Within DFT (PBEsol), ordered In0.5Ga0.5P0.5As0.5 [No. 156] is found to have a unit-cell parameter a of 4.056 Å, a c-axis length of 6.743 Å, a mass per unit volume of 5.021 g/cm³ and a ⟨dNN⟩ of 2.472 Å. Within DFT (PBEsol), Ba2ScNbO6 [No. 25] (ε_biax = +1.2% in the (010) plane) (remark: doubtful) is found to have a conduction-band effective mass of 1.00 mₑ. Within HSE06@PBE, vacancy-ordered double perovskite Cs2SnCl6 (at 0.5 GPa) is found to have a theoretical bandgap energy of 3.98 eV. Experiment gives Cs2SnCl6 (Fm-3m) at ambient pressure an optical gap of 4.66 eV (diffuse reflectance). Within DFT (PBE), ZrO2 [No. 60] is found to have a conduction-band effective mass of 1.43 mₑ. Within GFN1-xTB (tight binding), gamma-CuBr [No. 216] (ε_biax = +2% in the (111) plane) (remark: doubtful) is found to have a mh* (harmonic average over directions) of 2.217 mₑ. Measurements on unstrained CuBr (F-43m) find a hole mass of 1.4 m_e (from emission band temperature shift, exciton-electron collision emission). Al3As2Sb [No. 156] (+0.75% strain applied along the [0001] axis) was studied in DFT (PBEsol), where its elastic strain energy equals 0.473 meV per atom and its longitudinal stress in uniaxial tension (+) or compression (−) equals 0.835 GPa. Within r2SCAN meta-GGA, Mg3Cd3Zn2O8 [Pmm2] (-3% biaxial strain in the (001) plane) is found to have a V/N of 10.6 Å³/atom. ordered PbSe0.5Te0.5 [No. 160] was studied in DFT (PBEsol), where its mass per unit volume equals 6.476 g/cm³, its ⟨dNN⟩ equals 2.935 Å, its unit-cell parameter a equals 4.306 Å, its c-axis length equals 29.74 Å and its average distance from the Pb site to its 4 nearest neighbors equals 3.052 Å. Within DFT-LDA, MnP-type FeP [No. 62] (ε_biax = +2% in the (001) plane) (remark: not the ground state) is found to have a net magnetization of 0.21 μ_B/atom. ordered GaP0.5As0.5 [No. 115] (ε_biax = +1% in the (100) plane) was studied in DFT (PBE), where its mh* (harmonic average over directions) equals 0.100 mₑ, its elastic strain energy equals 2.078 meV per atom and its average in-plane stress (σxx + σyy)/2 (tensile > 0) equals 1.500 GPa. ordered SnS1.5Se0.5 [No. 156] was studied in HSE06@PBE, where its theoretical lowest direct band-gap energy E_dir equals 1.739 eV. Within DFT (PBEsol), ordered Ga0.2Al0.8P [No. 160] (remark: without LO-TO splitting) is found to have a highest-frequency Γ mode without LO–TO splitting of 470 cm^-1. Within DFT (PBEsol), ordered Ba0.5Sr0.5TiO3 [No. 225] (+0.75% strain applied along the [111] axis) (remark: doubtful) is found to have a mh* (harmonic average over directions) of 1.131 mₑ. Within DFT (PBEsol), KAgMnS2 [No. 119] (remark: not the ground state) is found to have a conduction-band effective mass of 1.77 mₑ. Within DFT (PBE), galena (PbS) [No. 225] is found to have a V/N of 27.5 Å³/atom. Experimentally, it has a volume of 25.91 Å³/atom (150 K, diffraction). thortveitite-type In2Ge2O7 (uniaxial ε_[001] = +2.4%, ε⊥ = 0) was studied in DFT (PBEsol), where its theoretical bandgap energy equals 1.80 eV. When unstrained In2Ge2O7 (C2/m) is measured, the band gap is 4.43 eV. Within DFT (PBE), PdNi3Ge2Si2 [Pm] (-1% biaxial strain in the (001) plane) is found to have a maximum first-shell bond length around silicon of 2.832 Å and a (001) out-of-plane strain of 1.145 %. Ce2BiO2 [No. 139] was studied in SCAN (remark: doubtful: it includes the strain energy of another functional's geometry), where its heat of formation equals -2.90 eV/atom. Within DFT-LDA, ordered CdS0.5Te0.25Se0.25 [No. 25] (Pm-type order, 62% pairs of dissimilar atoms) (remark: doubtful: it includes the strain energy of another functional's geometry) is found to have a configurational energy relative to the ordered Pm structure containing 46% unlike pairs of 6.535 meV per atom. In3Sn [No. 65] (ε_biax = +1.5% in the (010) plane) was studied in r2SCAN meta-GGA, where its theoretical bandgap energy equals 0.00 eV. When unstrained In3Sn (I4/mmm) is measured, the band gap is 0 eV (a metal, no gap). Within PBE+D3(BJ), ZnO [F-43m] (+1.6% uniaxial strain along [111], other dimensions held) is found to have an elastic strain energy of 1.905 meV per atom and a longitudinal stress in uniaxial tension (+) or compression (−) of 3.446 GPa. Within SevenNet-0 (machine-learned potential), α-WB [No. 141] (-1% strain applied along the [110] axis) is found to have an elastic strain energy of 0.307 meV per atom and a longitudinal stress in uniaxial tension (+) or compression (−) of -0.909 GPa. Within DFT (PBEsol), ZrTi3Si4 [Pm] is found to have a shortest center-to-vertex distance in the Ti coordination polyhedron of 2.548 Å and a maximum first-shell bond length around titanium of 2.833 Å. Within r²SCAN+D3(BJ), Ca3Ag3PAs2 [No. 174] is found to have a V/N of 20.4 Å³/atom.